Calculated properties

MACE-MPA-0 (machine-learned potential) predicts that Lu3ScGe4 (space group Cm) (+2% biaxial strain in the (010) plane) has an elastic strain energy of 7.956 meV atom⁻¹ and an avg. in-plane stress (+ = tension) of 2.904 GPa.
evGW0@r2SCAN predicts that Zn2Cd3SeTe4 (space group Cm) has a calculated E$_{g}$ of 1.8 eV.
DFT-PBEsol predicts that rhombohedral La$_{2}$CoAg (space group R$\bar{3}$m, rhombohedral) has a V/N of 26 Å3/atom.
DFT (r2SCAN) predicts that orthorhombic WMo$_{3}$VC$_{5}$ (space group Amm2, orthorhombic) (-2% axial strain in the [001] direction) has a longest W bond length in the first coordination shell of 2.186 Å and an average strain perpendicular to the loading direction of 0.484 %.
In experiments on B2O3 (P3121), the volume is 9.05 Å³/atom (diffraction). MACE-MPA-0 (machine-learned potential) predicts that β-B$_{2}$O$_{3}$ (space group Cmc2$_{1}$, orthorhombic) has a V/N of 8 Å3/atom.
As measured, unstrained Li2Si3O7 (Pbcm) has a volume of 11.95 Å³/atom (298 K, diffraction). r2SCAN+rVV10 predicts that orthorhombic Li$_{2}$Si$_{3}$O$_{7}$ (space group Pbcm, orthorhombic) (+1.6% axial strain in the [100] direction) has a V/N of 12 Å3/atom.
MS-PBEl predicts that trigonal Pt$_{7}$Ni$_{2}$ (space group P$\bar{3}$1m, trigonal) ((11$\bar{2}$0)-layered antiferromagnetic order) (remark: doubtful: it includes the strain energy of another functional's geometry) has an energy with respect to the ferromagnetically initialized state of -5.32 meV per Ni atom.
DFT (r2SCAN) gives γ-Nb4N3 (space group I4/mmm) (+2.25% shear strain between [001] and [100]) a density of states within about 0.2 eV of the Fermi energy of 0.363 states/eV per atom, an elastic strain energy of 2.039 meV atom⁻¹ and a shearing stress of 2.410 GPa.
MACE-MPA-0 (machine-learned potential) predicts that Cs4HfO4 (space group C2/m) has a min. optical phonon freq. at Γ (imag. as negative) of -188.1 cm-1.
DFT (r2SCAN) predicts that monoclinic C$_{4}$H$_{12}$CuN$_{2}$O$_{4}$ (space group P2$_{1}$/c, monoclinic) has a magnetic moment per atom of 0.0 Bohr magnetons per atom.
MACE-MPA-0 (machine-learned potential) gives Sc3ZrNi2 (space group P4/mmm) a V/N of 18 Å3/atom.
hybrid DFT (HSE06) gives trigonal LiAcFeH$_{6}$ (space group P3m1, trigonal) a calculated E$_{g}$ of 2.8 eV.